Computed values

PBE0-1/3 gives Cd3Hg2S2Te3 [Imm2, #44] a calculated E_g of 1.67 eV.
revM06 gives PbSe5Zn4 [Imm2, #44] a calculated E_g of 3.09 eV.
MGGAC gives Al3Pd4 [Immm, #71] a calculated E_g of 0.00 eV.
HISS predicts that Eu4SSe2Te [Cmmm, #65] (remark: doubtful) has a calculated E_g of 1.38 eV.
r2SCAN+D3(BJ) gives Au3F5HLi3 [Cm, #8] a calculated E_g of 1.24 eV.
HSE12s predicts that AgPdSnZr [F-43m, #216] has a calculated E_g of 0.00 eV.
r2SCAN+D3(BJ)-ATM predicts that TiPtS4 [P-3m1] (on the lattice of TiPtSe4) has a calculated E_g of 0.52 eV.
HSE06 gives ZrHfGe2O8 [Immm] (at 5 GPa) a calculated E_g of 3.35 eV.
HISS gives AgSi3Sr [Fmm2, #42] a calculated E_g of 0.00 eV.
HSE12s+SOC predicts that VW [Fd-3m] (2 + 2 superlattice) has a calculated E_g of 0.00 eV.
r²SCAN gives Al5P3Sb2 [Imm2, #44] a calculated E_g of 0.62 eV.
N12 predicts that Hg5MgSSe5 [Cm, #8] has a calculated E_g of 0.00 eV.
As measured, unstrained Ta (Im-3m) has a band gap of 0 eV (a metal, no gap). HSE06 gives Ta [Im-3m, #229] (-1.5% biaxial strain in the (111) plane) a calculated E_g of 0.00 eV.
HSE06 predicts that NiSn [Cmcm] has a calculated E_g of 0.00 eV.
Experiment gives Mg2N3P (Cmc21) a band gap of 5.0 eV (powder, diffuse reflectance). GW (G₀W₀@r2SCAN) gives wurtzite-derived Mg2N3P a calculated E_g of 5.68 eV.
HSE06 predicts that HgMgSeTe [Pmm2, #25] has a calculated E_g of 1.20 eV.
TASK predicts that SbScSe3 [P2_1/m, #11] (+2% uniaxial strain along [100]) has a calculated E_g of 1.19 eV.
HSE12s predicts that InNbSn [Cmcm, #63] (on the lattice of ZrInSn) has a calculated E_g of 0.00 eV.
PBEsol+SOC predicts that BiMn2Rh2Sb [P-4m2, #115] has a calculated E_g of 0.00 eV.
SCAN+rVV10 gives LiSi2P3 [Imm2] a calculated E_g of 0.32 eV.
PBE0 gives Hg2SeTe2Zn [P3m1, #156] a calculated E_g of 0.77 eV.
In experiments on TaGeSi (phase not stated), the band gap is 0 eV (metallic, no gap). PBEsol+SOC predicts that TaGeSi [Fdd2] has a calculated E_g of 0.00 eV.
In the lab, Cd2ZnSe3 (alloy, P63mc) shows a band gap of 1.99 eV (295 K, photoluminescence). LDA predicts that Cd2ZnSe3 [Imm2] has a calculated E_g of 0.74 eV.
r²SCAN predicts that AlB2InP4 [Pmm2, #25] has a calculated E_g of 0.67 eV.